Computed values

NbZrN (P4/nmm), lattice fixed to that of NbMoN; GGA-PBEsol; DOS near E_F (about ±0.2 eV) 0.548 states/eV per atom; Drude plasma energy ħω_p averaged over directions 5.020 eV; basal-plane Drude plasma energy ħω_p 5.644 eV; ⟨ρλ⟩ (orientational average) 9.793 10⁻¹⁶ Ω m²; ρ_0λ within the basal plane 8.109 10⁻¹⁶ Ω m²; ρλ along the c-axis 16.75 10⁻¹⁶ Ω m²
Fe3Ge (Fm-3m), (110) biaxial strain, ε_∥ = +3%, ε_⊥ = 0; r²SCAN; DOS near E_F (about ±0.2 eV) 0.784 states/eV per atom; mean Fermi velocity ⟨v_F⟩ 3.375 10⁵ m/s; spin polarisation of the electronic states near the Fermi level -54.11 %; highest spin magnetic moment among all atomic sites 2.783 μB; elastic strain energy 19.44 meV/atom; avg. in-plane stress (+ = tension) 6.916 GPa; vs experiment: unstrained Fe3Ge (Pm-3m): ordered moment 2.2 μB (for Fe, magnetization and Mossbauer spectroscopy)